Simulation summary

1. LiN8Na4Np3 [R-3m]: DFT-r2SCAN formation enthalpy -0.87 eV atom⁻¹
2. AsCaNa [F-43m]: r2SCAN + spin-orbit coupling SOC-induced valence-band spin splitting 0.00 meV, spin splitting of the conduction band 0.00 meV
3. CoO6Pb2Te [P-1]: r2SCAN+U mean atomic volume 12.9 A^3/atom [experiment: CoO6Pb2Te (Fm-3m): volume 12.82 Å³/atom (diffraction)]
4. TlCu(CO3)(OH) [P6_3/m]: r2SCAN+rVV10 conduction-band effective mass 31.00 m_e
5. Cr3Mg3O8 [R-3m]: r2SCAN+U electron occupation of the 3d subshell per chromium atom 4.0, occupied Cr 3d band centre relative to EF -2.63 eV, electron occupation of the 2p subshell per oxygen atom 5.2, occupied O 2p band centre relative to EF -3.49 eV
6. Pt2Cu3 [C2/m]: DFT-r2SCAN small-sphere absorption in water over the 400–700 nm range 16 μm²/μm³, small-sphere absorption in water over the 700–1350 nm range 4.0 μm²/μm³
7. Br4Ca6O12Te4 [C2/m]: DFT-r2SCAN distance between the nearest tellurium and oxygen atoms 1.84 Å, distance between the nearest calcium and oxygen atoms 2.23 Å, distance between the nearest calcium and bromine atoms 3.13 Å
8. AgMo2O8Y [C2/m]: DFT-r2SCAN distance between the nearest molybdenum and oxygen atoms 1.76 Å, distance between the nearest yttrium and oxygen atoms 2.27 Å, distance between the nearest silver and oxygen atoms 2.32 Å
9. SiTaW [Pnma]: DFT-r2SCAN K0 253 GPa
10. B2Mo2Ti [P4/mbm]: DFT-r2SCAN EFG tensor eigenvalue Vzz for Ti -1.62 ×10²¹ V/m², asymmetry parameter η of the Ti EFG tensor 0.00, Ti quadrupolar coupling constant CQ (absolute value) 9.67 MHz, highest Ti NQR frequency 2.07 MHz, EFG tensor eigenvalue Vzz for Mo -1.52 ×10²¹ V/m², asymmetry parameter η of the Mo EFG tensor 0.06
11. C22H24N2O6 [P-1]: r2SCAN+rVV10 electron occupation of the 2p subshell per carbon atom 2.7, C 2p-band center vs. VBM (occupied states) -5.24 eV, electron occupation of the 1s subshell per hydrogen atom 0.7, H 1s-band center vs. VBM (occupied states) -5.22 eV, electron occupation of the 2p subshell per oxygen atom 4.6, O 2p-band center vs. VBM (occupied states) -4.35 eV
12. N6Sc3TaZr2 [C2/m]: DFT-HSE06 calculated band gap including spin-orbit coupling 0.00 eV